{"formula": "WMoSe2Te2", "sg": "P3m1", "case": "-0.5% biaxial strain in the (0001) plane", "xc": "PBE+rVV10L", "theoretical smallest direct gap [eV]": 1.253}
{"formula": "SnSi4Ge5", "sg": "R3m", "case": "-2% biaxial strain in the (0001) plane", "xc": "MACE-MPA-0 (machine-learned potential)", "volume [Å³ per atom]": 22.5}
{"formula": "ZrHf2SSe5", "sg": "P3m1", "case": "(0001) biaxial strain, ε_∥ = +1.5%, ε_⊥ = 0", "xc": "rev-vdW-DF2", "theoretical band gap [eV]": 0.38}
{"formula": "antiperovskite InSc3N", "xc": "r²SCAN", "formation energy [eV per atom]": -1.30}
{"formula": "Ag2Ni", "sg": "Immm", "xc": "rSCAN", "remark": "doubtful: it includes the strain energy of another functional's geometry", "formation energy [eV per atom]": 0.25}
{"formula": "In6Se7", "sg": "P21/m", "case": "under 1 GPa", "xc": "DFT-LDA", "volume [Å³ per atom]": 24.2, "expt.": "In6Se7 (P21) at ambient pressure: volume = 25.55 Å³/atom (diffraction)"}
{"formula": "SnSi2CGe2", "sg": "P3m1", "case": "at 2 GPa", "xc": "LDA (VWN)", "density of states within about 0.2 eV of the Fermi level [states/eV per atom]": 0.276}
{"formula": "ordered AlP0.5Sb0.5", "sg": "P-4m2", "case": "shear strain of +1.2% between the [110] and [001] directions", "xc": "PET-OMAD-S (machine-learned potential)", "lowest optical phonon at the zone centre (negative if imaginary) [cm⁻¹]": 92.93}